According to HSE06 hybrid DFT, Sc substituting for Zr in HfZrTiPd4As4 (space group Pm) (1 in 4) (remark: doubtful: it includes the strain energy of another functional's geometry) has a substitutional energy of -0.17 eV.

Measurements on undoped CdK2S4Sn (monoclinic) find a band gap of 2.2 eV. At the r2SCAN0 level, I_S (site 2 of 2) in monoclinic CdK2S4Sn (space group C2) (I doping level: 25%) (remark: doubtful) shows a computed largest gap near E_F of 1.560 eV.

According to r2SCAN meta-GGA, rhombohedral Co4Si3Zn (space group R3) has a net spin moment of 0.27 μB/atom.

Experimentally, CoNi3 (alloy, Fm-3m) has an ordered moment of 1.9 μB (for Co, neutron diffuse scattering). According to DFT (PBEsol), hexagonal CoNi3 (space group P-6m2) has an average DOS within approximately ±0.4 eV of the Fermi level of 1.316 states/eV per atom, a spin polarization near the Fermi level of -70.03 % and a highest spin magnetic moment among all atomic sites of 1.733 μ_B.